Compound	Symmetry	Case	Method	Remark	Result	measured
AsCNbTi	P-3m1	(11-20) facet, 8.1 Å film	DFT (r2SCAN)	-	work function 4.23 eV	-
W4Mo4Cr	Fmmm	(010) surface, 9.3 Å film	vdW-DF-C09	-	work function 4.01 eV	-
YAgTe2O8	I-4	V substituting for Te (site 1 of 2), 1 in 8	DFT (r2SCAN)	-	substitution energy -4.66 eV	-
S2SnSr	P2_1/m	-	vdW-DF2	doubtful: it includes the strain energy of another functional's geometry	formation energy -1.47 eV per atom	-
ordered Hg0.5Zn0.5Se	I-42d	-	DFT-PBEsol	-	theoretical band gap 0.00 eV	-
As4Ba2In2Sr	P-1	neutral As monovacancy (3-fold site), 36-atom cell, from the pure elements	DFT-PBEsol	-	formation energy 1.77 eV	-
MnRu2As	Fm-3m	neutral Ru-on-Mn antisite, 32-atom cell, from the pure elements	PET-OMat-S (machine-learned potential)	-	formation energy 2.01 eV	-
Fe4Mn2Ni5Pd	P2/m	neutral Mn antisite on the Ni site (next to 4 Fe, 4 Mn, 2 Ni and 2 Pd), 24-atom cell	optPBE-vdW	doubtful	density of states within about 0.4 eV of the Fermi level 1.050 states/eV per atom; spin polarisation near the Fermi level 1.67 %; net spin moment of the cell 31.75 μB; largest spin moment on one atom 2.705 μB	-
Fe3C-type Pt3Si	-	Sn replacing Si, 1 in 8	MS1	doubtful: it includes the strain energy of another functional's geometry	substitution energy 1.10 eV	-
Cl2KTl	P4/mmm	Sr replacing K, 1 in 8	PET-MAD-S 1.6 (machine-learned potential)	-	substitution energy -0.71 eV	-
Si4Ti2V3	P2_1/c	(010) facet, 12.8 Å film	DFT (r2SCAN)	-	work function 3.81 eV	-
RhSn2	I4/mcm	-	DFT (r2SCAN)	-	density of states within about 0.4 eV of the Fermi level 0.341 states/eV per atom	-
HSe2Ta	Cm	-	HSE06+D3	-	shear modulus (Hill average) 30.33 GPa; Young's modulus (Hill average) 74.75 GPa; Poisson's ratio (Hill average) 0.232	-
CoPdZr4	P4/mcc	neutral Co antisite on the Pd site, 24-atom cell	DFT (r2SCAN)	-	density of states within about 0.4 eV of the Fermi level 1.132 states/eV per atom	-
TiTa2NbMo4	R-3m	-	hybrid DFT (HSE06)	-	theoretical band gap 0.00 eV	-
CaRhCu4	F-43m	neutral Rh vacancy, 24-atom cell	DFT (r2SCAN)	-	density of states within about 0.4 eV of the Fermi level 0.387 states/eV per atom	-
La8Al2Sb2SeS3	C2/m	-	DFT (r2SCAN)	-	density 5.433 g/cm³; mean distance to the nearest neighbour 3.072 Å; lattice constant a 15.34 Å; lattice constant b 8.663 Å; lattice constant c 8.950 Å; β of the conventional cell 125.5 °	-
Ba2O6TiZr	P4mm	Ta replacing Zr, 1 in 4	DFT (r2SCAN)	-	lattice constant a 5.764 Å; lattice constant c 4.148 Å; mean distance from the doped site to its 6 nearest neighbours 2.008 Å; change in volume per atom -1.215 %	-
CaGePt2Si	P4/nmm	(100) facet, 10.6 Å film	vdW-DF3-opt2	-	density of states within about 0.2 eV of the Fermi level 0.414 states/eV per atom	-
Mo5TaTi3	Cm	-	SCAN+rVV10	doubtful: it includes the strain energy of another functional's geometry	energy of mixing from Ti4Mo5 and Ta4Mo5 in the Fmmm structure 0.647 meV/atom	-
Cu4La3O2P4	I4/mmm	neutral P antisite on the Cu site, 26-atom cell	r2SCAN+D3(BJ)-ATM	-	density of states within about 0.4 eV of the Fermi level 0.206 states/eV per atom	-
TaCoAl2	P4/mmm	neutral Co vacancy, 32-atom cell	optB88-vdW	-	density of states within about 0.4 eV of the Fermi level 0.428 states/eV per atom	-
ZrCuGa	F-43m	Hf substituting for Zr, 1 in 8	rev-vdW-DF2	doubtful: it includes the strain energy of another functional's geometry	substitution energy 0.24 eV	-
Be2GeO7Pr2	P-42_1m	-	DFT-PBEsol	not the ground state	volume 11.6 Å³ per atom	volume 11.87 Å³/atom (diffraction)